DFT results

Hf (R-3m) by r2SCAN meta-GGA → volume per atom 22 A^3/atom; vs measured: Hf (P63/mmc): volume = 22.38 Å³/atom (diffraction)
Ti5CrMn6 (Immm, No. 71), 10 GPa by vdW-DF-C09 → volume per atom 12 A^3/atom
ReSSe (Cm, No. 8) by r²SCAN+D3(BJ) → volume per atom 19 A^3/atom
chromium selenide bromide (CrSeBr) (C2/m, No. 12), all spins aligned parallel by r²SCAN+rVV10 → volume per atom 23 A^3/atom
Cu3Mg (Pm-3m, No. 221) by HSE03 → volume per atom 14 A^3/atom
C6H16ClIN2Zn (C2/c, No. 15), 3 GPa by rVV10 → volume per atom 9 A^3/atom; vs measured: C6H16ClIN2Zn (C2/c) at ambient pressure: volume = 10.90 Å³/atom (100 K, diffraction)
Au3Cu (P21/m) by r2SCAN meta-GGA → volume per atom 16 A^3/atom; vs measured: Au3Cu (Pm-3m): volume = 17.07 Å³/atom (diffraction)
Al2SnTe (I-42d, No. 122) by LAK → volume per atom 32 A^3/atom
WMo2CrC4 (Pmm2, No. 25), ordering with Pmm2 symmetry, 44% of pairs unlike by r2SCAN meta-GGA → volume per atom 10 A^3/atom
Ir6Pt (C2/m, No. 12) by r²SCAN+rVV10 → volume per atom 14 A^3/atom
Y2AsTe (R-3m, No. 166) by HSE06 hybrid DFT → volume per atom 27 A^3/atom
MgScIr4 (F-43m), -1% uniaxial strain along [111] by DFT (PBEsol) → volume per atom 16 A^3/atom
Cd4SnSiO8 (P2/m, No. 10) by MACE-MPA-0 (machine-learned potential) → volume per atom 12 A^3/atom
Sn3HfO8 (C222, No. 21) by SevenNet-l3i5+D3(BJ) (machine-learned potential) → volume per atom 14 A^3/atom
RhCoPtAl (Pmmm, No. 47), all spins aligned parallel by DFT-LDA (remark: doubtful) → volume per atom 13 A^3/atom
dicobalt carbide (Co2C) (Pbcn, No. 60) by r2SCAN meta-GGA → volume per atom 9 A^3/atom; vs measured: Co2C (Pnnm): volume = 9.38 Å³/atom (diffraction)
PdAgF4 (C2/m) by DFT (PBEsol) → volume per atom 14 A^3/atom
MnPdNiGa (I-4m2, No. 119) by PET-OMat-S (machine-learned potential) → volume per atom 13 A^3/atom
TiPt2S2Se4 (P3m1, No. 156) by vdW-DF2 → volume per atom 24 A^3/atom
Tl2SnBr6 (Fm-3m, No. 225) by SevenNet-l3i5 (machine-learned potential) → volume per atom 35 A^3/atom
Ti3GaC (Pm-3m, No. 221), biaxial ε_∥ = -3%, (001) plane by r2SCAN meta-GGA → volume per atom 14 A^3/atom
Li3AgI4 (Amm2, No. 38) by DFT (PBEsol) → volume per atom 32 A^3/atom
TaRu2 (P6422), at 6 GPa by r2SCAN meta-GGA → volume per atom 15 A^3/atom
LiLa2FeO6 (R-3), +1.5% uniaxial strain along [0001] by HSE06 hybrid DFT (remark: not the ground state) → volume per atom 11 A^3/atom